Formula, Space group, Case, Theory, Remark, Ionization potential [eV], experiment
GaAl4P2Sb3 (010), Cm, 8.3 Å film, rev-vdW-DF2, -, 5.22, -
NaCdAs (110), F-43m, 18.4 Å film, r2SCAN+rVV10, -, 3.76, -
Ag2CdSiS3Te (010), Cm, 15.7 Å film, r2SCAN, -, 5.89, -
Ge4SSe3, -, "Te replacing Se (site 1 of 2) in a sheet, 8.33% Te", HSEsol, -, 4.60, -
orthorhombic YFeO3 (100), Pnma, 8.3 Å film, HSE06, "doubtful: the run may have ended in a false, metastable or unconverged electronic or spin state", 4.79, -
Cs2TeCl4I2, I4/mmm, "(101) surface, 18.8 Å film", r2SCAN, -, 5.94, -
Rb2HOBr (100), P2_1/m, 13.1 Å film, PBEsol+D3(BJ), -, 4.25, -
CdO (10-10), P6_3/m, 4.9 Å film, r2SCAN, -, 4.47, -
Cs3GaF6, R-3, "(11-20) surface, 6.7 Å film", r2SCAN, -, 6.85, -
Pt3Se4Te2, Cm, "sheet, 2 layers", HISS+SOC, doubtful: this k-mesh is coarse for a metal, 4.57, -
InSbO3, R-3, "sheet, 3 layers", r2SCAN+D3(BJ), -, 5.73, -
Mg3SeTe2 (010), Cc, 6.7 Å film, PBEsol, -, 5.64, -
LaYO3, R-3, "(10-11) surface, 9.8 Å film", HSE06, -, 4.89, -
orthorhombic SnSe, Pnma, "2D form, 2 layers", rev-vdW-DF2, -, 4.52, "SnSe (orthorhombic (GeS-type, Pnma)): ionisation energy = 4.92 eV ((100) face, XPS secondary cut-off)"
SnPtO4, C2/m, "2D form, 1 layer", HSE06+D3, -, 8.61, -
ZrBrCl, R3m, "2D form, 1 layer", r2SCAN+D3(BJ), doubtful, 4.20, -
SrLaAsS (11-20), R3m, 6.5 Å film, r2SCAN, -, 3.51, -
Co2V2O7 (110), C2/m, 9.8 Å film, HSE06, -, 7.78, -
FeF2, C2/m, "(110) surface, 9.2 Å film", HISS, not the ground state; doubtful: this k-mesh is coarse for a metal, 6.19, -
CsHO (010), Pnma, 8.6 Å film, r2SCAN, -, 3.38, -
TlCdInBr6, P312, "(11-20) surface, 3.5 Å film", HISS, -, 8.08, -
Pt3Sn2SeS9, Cm, "sheet, 2 layers", HSE06+D3(BJ), doubtful, 6.45, -
K2NaNbO4 (100), I-4, 5.7 Å film, PBEsol, -, 4.72, -
MoSSe, -, "P replacing S in a sheet, 1 in 12", PBEsol, doubtful, 5.92, -
Ca2MgO3 (11-20), P-3m1, 6.5 Å film, HSE06, -, 4.79, -
Mo2SSe2Te, -, "Sb replacing Te in a sheet, 12.5% Sb", r2SCAN, doubtful, 5.52, -
wurtzite LiBr, P63mc, "(10-10) surface, 3.6 Å film", HSE06, -, 8.00, -
Pb3Sn2SeTe4 (010), Imm2, 12.6 Å film, PBEsol, -, 4.30, -
GaTeSiAs, P3m1, "2D form, 2 layers", rev-vdW-DF2, doubtful, 5.42, -
LiMgCl2Br, P21/m, "(001) surface, 9.0 Å film", r2SCAN+rVV10, -, 8.12, -
Ti2TeSe6, C2/m, "2D form, 1 layer", rVV10, -, 5.59, -
RbLiCd3O4 (010), Cm, 3.7 Å film, PBEsol, -, 3.65, -